Simulation summary

Q: What does PBEsol give for CsUCuSe3 (Cmcm) (+0.5% biaxial strain in the (100) plane)?
A: The unit-cell edge length a is 4.030 Å, the lattice parameter b is 15.89 Å, the c lattice constant is 10.55 Å, the theoretical density is 6.602 g/cm³, the average nearest-neighbor distance is 2.677 Å and the shortest center-to-vertex distance in the U coordination polyhedron is 2.792 Å.
As measured, CsUCuSe3 (Cmcm) has a = 4.144 Å (153 K, on the paper's own axes).

Q: What does r2SCAN give for Sr4Zr3O10 (I4/mmm) (+3% uniaxial strain along [100])?
A: The hole eff. mass (directional harmonic avg.) is 1.544 m0, the E_strained − E_unstrained is 10.06 meV atom⁻¹ and the axial stress under uniaxial loading (tensile positive) is 7.136 GPa.

Q: What does r2SCAN give for CsRbSn2O3 (No. 166) (shear strain of +2.4% between the [1-100] and [0001] directions)?
A: The computed minimum direct energy gap is 1.391 eV.

Q: What does HLE17 give for an isolated sheet of InI3 (indium(III) iodide) (remark: doubtful)?
A: The me* is 2.25 m0.

Task: estimate the PBEsol result for Co4Au5 (No. 139).
Answer: net magnetization 0.8 μB/atom

Q: What does WC give for MgSnBr6 (P312)?
A: The ΔEf is -1.0 eV/atom.

Q: What does r2SCAN give for Rb2KCrI6 (No. 164)?
A: The ΔEf is -1.4 eV/atom.

Q: What does WC give for double perovskite MgLa2GeO6 (under biaxial strain of -2% in the (0001) plane)?
A: The me* is 1.39 m0.

Q: What does r2SCAN give for NbRh (No. 65)?
A: The electronic DOS in a window of about ±0.2 eV centered on the Fermi energy is 0.882 states/eV per atom and the mean magnitude of the group velocity on the Fermi surface is 4.008 10⁵ m/s.

Q: What does PBEsol give for Ag4SnSb (No. 99) (remark: without LO-TO splitting)?
A: The top zone-centre optical mode is 150 cm^-1.

Task: estimate the TASK result for ZrIrSi (No. 189).
Answer: computed Eg 0.0 eV
Experimentally, ZrIrSi (Pnma) has a band gap of 0 eV (a metal, no gap).

Q: What does r2SCAN give for Ca2MnS3 (No. 12)?
A: The largest on-site spin moment is 4.417 μB.

Task: estimate the SevenNet-0 (machine-learned potential) result for PtMn7 (No. 187).
Answer: Voigt–Reuss–Hill shear modulus 70.85 GPa, Young's modulus (Voigt–Reuss–Hill average) 197.1 GPa, c11 398.1 GPa, c12 308.4 GPa, c13 200.7 GPa and c33 501.3 GPa

Q: What does optB86b-vdW give for Fe2Ni (No. 71) (remark: doubtful: it includes the strain energy of another functional's geometry)?
A: The ΔEf is 0.0 eV/atom.

Q: What does MACE-MPA-0 (machine-learned potential) give for GaB4NP4 (No. 160)?
A: The cell volume per atom is 12 Å3/atom.

Q: What does r2SCAN give for Ti6CO2 (No. 162)?
A: The electronic DOS in a window of about ±0.2 eV centered on the Fermi energy is 0.747 states/eV per atom, the Voigt–Reuss–Hill shear modulus is 81.00 GPa, the Young's modulus (Voigt–Reuss–Hill average) is 213.6 GPa, the c11 is 327.9 GPa, the c12 is 139.6 GPa and the c13 is 122.0 GPa.

Q: What does r²SCAN+rVV10 give for NbTe3 (Cmcm)?
A: The electronic DOS in a window of about ±0.2 eV centered on the Fermi energy is 0.414 states/eV per atom, the Voigt–Reuss–Hill shear modulus is 26.59 GPa, the Young's modulus (Voigt–Reuss–Hill average) is 66.30 GPa and the Voigt-Reuss-Hill Poisson ratio ν_VRH is 0.247.

Q: What does PBEsol give for alpha-MnMoO4-type chromium orthovanadate (No. 12) (pressurized to 1.5 GPa)?
A: The net magnetization is 0.5 μB/atom.

Q: What does HISS give for ScMn2 (Fd-3m) (remark: doubtful)?
A: The B0 is 32 GPa.

Task: estimate the PBEsol result for Al2Se3S2 (No. 8) (constrained to the Ga2Se3S2 lattice).
Answer: computed minimum direct energy gap 2.110 eV

Q: What does r2SCAN give for TiVCr2N4 (Pmm2) (at 4.5 GPa)?
A: The unit-cell edge length a is 2.949 Å, the lattice parameter b is 4.181 Å, the c lattice constant is 5.871 Å, the theoretical density is 5.938 g/cm³ and the average nearest-neighbor distance is 2.068 Å.

Task: estimate the BEEF-vdW result for double perovskite Cs2NaBiBr6.
Answer: Voigt–Reuss–Hill shear modulus 8.18 GPa, Young's modulus (Voigt–Reuss–Hill average) 20.78 GPa, c11 28.97 GPa, c12 8.05 GPa and c44 6.94 GPa

Task: estimate the LDA result for Ba2IrO4 (No. 139).
Answer: electronic DOS in a window of about ±0.2 eV centered on the Fermi energy 0.537 states/eV per atom

Task: estimate the PBE0 result for AuCuS (Cmcm).
Answer: computed Eg 1.5 eV

Q: What does LDA give for Sr2ZrPtO6 (No. 87) (remark: doubtful: it includes the strain energy of another functional's geometry)?
A: The ΔEf is -2.8 eV/atom.

Q: What does rev-vdW-DF2 give for W2Mo2STe7 (No. 156)?
A: The cell volume per atom is 24 Å3/atom.

Q: What does TPSS give for cubic Laves phase TiCr2 (+2.4% [111] uniaxial strain) (remark: doubtful: the k-mesh, or the interpolation on it, may be too coarse)?
A: The electronic DOS in a window of about ±0.2 eV centered on the Fermi energy is 0.559 states/eV per atom.

Task: estimate the BLYP result for K2Ga2IBr5 (No. 1) (remark: doubtful: it includes the strain energy of another functional's geometry).
Answer: ΔEf -1.1 eV/atom

Task: estimate the r2SCAN result for B2 lanthanum antimonide.
Answer: ΔEf -1.2 eV/atom
Experimentally, LaSb (Fm-3m) has a formation enthalpy of -261.1 kJ/mol, or -1.353 eV/atom (300 K, direct-reaction isoperibol calorimetry).

Q: What does TASK give for Ca3Ga2O6 (No. 139) (-2% [100] uniaxial strain)?
A: The absorption edge at α = 10 μm⁻¹ is 6.050 eV, the reflectance R at λ = 589 nm is 8.149 %, the n(589 nm) is 1.799, the extinction coefficient at 589 nm is 0.000, the n(193 nm) is 2.067 and the extinction coefficient at 193 nm is 0.182.

Task: estimate the OFR2 result for GaVO4 (gallium vanadate) (No. 12).
Answer: computed minimum direct energy gap 2.398 eV

Q: What does PET-OMAD-S (machine-learned potential) give for Sn2C7Si (Cm)?
A: The cell volume per atom is 10 Å3/atom.